- WSSe (space group P-6m2): HSE03 calculated smallest direct gap 1.289 eV; vs experimental value: WSSe (alloy, P63/mmc): optical gap = 1.77 eV (1 layer, micro-photoluminescence peak)